Relaxed structures from a DFT study of Ag on Ti's site in TiO2 (P42/mnm)

They can include metastable forms and reference structures, such as a clean host or a free molecule. Learned potentials proposed many of the starting structures, and made any amorphous part.

The host's own cell (TiO2), relaxed in HSE06 with the lattice held:
{"group": "P4_2/mnm", "cell": {"a": 4.596, "c": 2.953}, "sites": [["O", "4f", 0.1943, 0.8057, 0.5], ["Ti", "2a", 0, 0, 0]]}

The host's own cell (TiO2), relaxed in DD-RSH-CAM with the lattice held:
{"group": "P4_2/mnm", "cell": {"a": 4.596, "c": 2.953}, "sites": [["O", "4f", 0.1936, 0.8064, 0.5], ["Ti", "2a", 0, 0, 0]]}
